Computed values

- Ge3Si3N8 (space group R3, #146), (0001) in-plane biaxial strain of -4.5%: PBEsol volume 10 Å^3/atom
- Mn2AgZn (space group P4/mmm, #123): PBE (remark: not the ground state) volume 15 Å^3/atom
- Ag (space group Fm-3m): r²SCAN DOS within ~0.2 eV of E_F 0.259 states/eV per atom, average electron speed at the Fermi level 14.67 10⁵ m/s
- Ce3SnO8 (space group C2/m, #12): MACE-MPA-0+D3(BJ) (machine-learned potential) G_H 61.44 GPa, modulus of elasticity (Hill average) 166.0 GPa, Poisson's ratio (Voigt–Reuss–Hill average) 0.351, polycrystalline longitudinal elastic wave velocity v_l 6.105 km/s, aggregate shear-wave velocity V_S 2.923 km/s, Θ_D (elastic) 418.0 K
- Ni2CuAl3 (space group Pm, #6): PBEsol volume 13 Å^3/atom
- InAl3O6 (space group R3, #146): LAK (remark: doubtful: it includes the strain energy of another functional's geometry) ΔH_f -2.9 eV/atom
- Cr2PAs (space group P-6m2, #187): PBE volume 15 Å^3/atom
- HfSnS3Se (space group Cm, #8): r2SCAN+rVV10 (remark: doubtful: the gap is so narrow that the bands may be crossed or inverted) theoretical direct gap E_g,dir 0.794 eV
- InGaSeTe (space group R3m, #160), ε_biax = +3% in the (0001) plane, all other strains zero: LDA lowest Γ-point phonon frequency excluding acoustic modes (imaginary reported as negative) 41.11 cm-1
- HfPtSe4 (space group C2/m, #12), keeping the TiPtSe4 lattice: PBE+D3(BJ) mean NN distance 2.560 Å, average of the 6 shortest interatomic distances from the Hf site 2.629 Å
- PI3 (space group P63): r2SCAN+D3(BJ) volume 40 Å^3/atom
- MnZn2Ta2O8 (space group C2/c): r²SCAN highest spin moment of any atom 4.540 Bohr magnetons
- germania (GeO2) (space group C222_1, #20): PBE (remark: doubtful) hole effective mass (harmonic mean over directions) 4.363 mₑ
- niobium(V) oxide (Nb2O5) (space group Pmm2, #25): PBEsol a 3.808 Å, b-axis length 7.314 Å, unit cell dimension c 6.184 Å, density 5.125 g/cm^3, mean NN distance 1.917 Å, closest interatomic contact involving niobium 1.882 Å [experimental value: Nb2O5 (phase not stated): density = 4.55 g/cm³]
- InGaAl2N4 (space group P3m1, #156): PBE volume 12 Å^3/atom
- Cd2SSe (space group P-4m2, #115), (001) in-plane biaxial strain of -1.5%: PBEsol volume 26 Å^3/atom
- SnGeSi2O8 (space group Pmmm): PBEsol ΔH_f -2.1 eV/atom
- BaCu3Ru4O12 (space group Im-3): SevenNet-l3i5 (machine-learned potential) volume 11 Å^3/atom
- MgZnGaAl3O8 (space group R3m, #160): MACE-MPA-0 (machine-learned potential) ΔH_f -2.7 eV/atom
- V2O (space group C222, #21): PBE theoretical bandgap 0.0 eV
- L12 Ag3In: AM05 bulk modulus B 96 GPa
- W2MoS3Se3 (space group Cm, #8), ε_biax = +1.6% in the (001) plane, all other strains zero: PET-OMat-S+D3(BJ) (machine-learned potential) strain energy E_s 3.987 meV/atom, average in-plane stress (tensile positive) 2.041 GPa
- Pb2SeCTe5 (space group P3m1): rev-vdW-DF2 density 7.348 g/cm^3, mean NN distance 2.895 Å, a 4.157 Å, unit cell dimension c 17.26 Å
- Li5PS4Cl2 (space group Amm2, #38), (001) in-plane biaxial strain of +0.5%: r²SCAN CBM effective mass 1.20 mₑ
- zincblende boron phosphide (space group F-43m, #216), ε_biax = +2.4% in the (110) plane, all other strains zero: PBEsol static ε_r 9 [experimental value: unstrained BP (F-43m): static permittivity = 11]
- MgSiN2 (space group R-3m): MACE-MPA-0 (machine-learned potential) total energy with respect to the Pna21 structure 287.9 meV/atom
- InGaS2 (space group P-6m2, #187): HSE06@PBE theoretical bandgap 1.8 eV
- Cs3MgCl5 (space group I4/mcm, #140): SevenNet-l3i5+D3(BJ) (machine-learned potential) (remark: without LO-TO splitting) highest-frequency Γ mode without LO–TO splitting 371 cm-1
- Sr3MgSi8 (space group R32): PBE volume 23 Å^3/atom
- Cd3Hg3SeTe5 (space group Cm, #8): Stillinger-Weber (force field) bulk modulus B 44 GPa
- ScGa2BP4 (space group Pm): RPBE hole effective mass (harmonic mean over directions) 0.708 mₑ
- Hf2SiGeO8 (space group Imm2, #44): SevenNet-0+D3(BJ) (machine-learned potential) bulk modulus B 212 GPa